First-principles data

Task: estimate the r²SCAN+D3(BJ) result for As_S (site 6 of 6) in Mo3ReS6Te2 (P1) (1 out of 12).
Answer: DOS near E_F (about ±0.4 eV) 0.221 states/eV per atom

Task: estimate the DFT-r2SCAN result for Be substituting for Fe (next to 4 Fe and 4 Ge) in Fe3Ge (Fm-3m) (1 in 24).
Answer: cell length a 5.748 Å, average distance from the dopant site to its 8 nearest neighbors 2.494 Å and change in average atomic volume -0.206 %

Q: What does rVV10 give for HMnCl3 (P-1) (remark: not the ground state; without LO-TO splitting)?
A: The highest-frequency Γ mode without LO–TO splitting is 2358 cm-1.

Q: What does r²SCAN+rVV10 give for Ir_In in InVO4 (indium vanadate) (Cmcm) (1 out of 6)?
A: The substitution energy E_sub is 3.2 eV.

Q: What does DFT-r2SCAN give for a neutral Se vacancy in Cu3FeSe4 (P-43m) (32-atom cell, from the pure elements)?
A: The formation energy E_f is 2.1 eV.

Q: What does HSE06+BSE give for tetragonal perovskite SZO?
A: The E_b (lowest direct exciton) is 0.557 eV and the BSE refractive index at 589 nm is 2.167.

Q: What does DFT-PBEsol give for Ni3Cu2Al3 (P-1)?
A: The E_f is -0.4 eV/atom.

Task: estimate the DFT-r2SCAN result for Mg6STe5 (C2/m).
Answer: K_0 53 GPa

Q: What does DD-r²SCANH give for Sn substituting for Ag in orthorhombic AgCNS (Pnnm) (1 in 8) (remark: doubtful)?
A: The calculated maximum gap around the Fermi energy is 1.984 eV.
Measurements on AgCNS (C2/c) find a band gap of 3.4 eV (powder, nanostructure, diffuse reflectance).

Task: estimate the DFT-r2SCAN result for the (0001) surface of La3Co3Sb (P6_3/m) (8.5 Å thick) (remark: doubtful).
Answer: surface energy per unit area 1.1 J/m²

Task: estimate the DFT-r2SCAN result for LaYBC2 (I4mm).
Answer: DOS near E_F (about ±0.2 eV) 0.286 states/eV per atom

Task: estimate the sX-LDA result for a (010) film of Au4AgSn (about 13 Å thick (on the ordered crystal's own axes)).
Answer: workfunction 4.8 eV

Task: estimate the DFT-r2SCAN result for Li3MnPt4Sn4 (P-43m) (remark: not the ground state).
Answer: total magnetic moment per atom 0.3 μB per atom

Q: What does DFT-HSE06 give for a substitutional vanadium impurity at the Mo site in Cu2MoSe4 (I-42m) (1 out of 5) (remark: doubtful: the run may have ended in a false, metastable or unconverged electronic or spin state)?
A: The calculated maximum gap around the Fermi energy is 1.445 eV and the calculated energy gap between occupied and unoccupied states is 0.000 eV.

Q: What does DFT-HSE06 give for Sc8P4Se3S (Fmm2)?
A: The E_f is -1.9 eV/atom.

Q: What does DFT-PBEsol give for the (110) surface of ZrFeRhGa (F-43m) (4.3 Å thick)?
A: The calculated bandgap energy is 0.0 eV.